| Compound | Space group | Functional | Volume [Å³/atom] | measured |
|---|---|---|---|---|
| Li4Mn3Cl10 | C2/m | r2SCAN+U+rVV10 | 20 | - |
| trigonal rubidium hafnium fluoride (Rb2HfF6) | P-3m1, No. 164 | r²SCAN | 17 | volume = 17.43 Å³/atom (diffraction) |
| Ca2LaTaO6 | P21 | r²SCAN | 14 | - |
| tetragonal Sr-Pb-Bi compound SrPb2Bi | P4/mmm, No. 123 | r2SCAN+rVV10 | 31 | - |
| cubic manganese nickel antimonide (Mn3Ni12Sb) | Im-3m, No. 229 | r²SCAN | 12 | - |
| cubic Li-Pd-Bi compound LiPd2Bi | Fm-3m, No. 225 | r²SCAN | 17 | - |
| rhombohedral AgAsSe2 | R-3m, No. 166 | r2SCANh | 21 | volume = 22.54 Å³/atom (diffraction) |
| half-Heusler MgAuSn | - | r2SCAN+rVV10 | 22 | volume = 21.95 Å³/atom (diffraction) |
| tetragonal Bi7Ga16PS32 | I4, No. 79 | r2SCANh | 24 | - |
| hexagonal scandium thallium carbide (Sc2TlC) | P6_3/mmc, No. 194 | r²SCAN | 19 | - |
| PrSn3 | Pm-3m | LDA | 26 | volume = 26.22 Å³/atom (diffraction) |
| Bi3SbTe6 | P21/m | r2SCAN+rVV10 | 36 | - |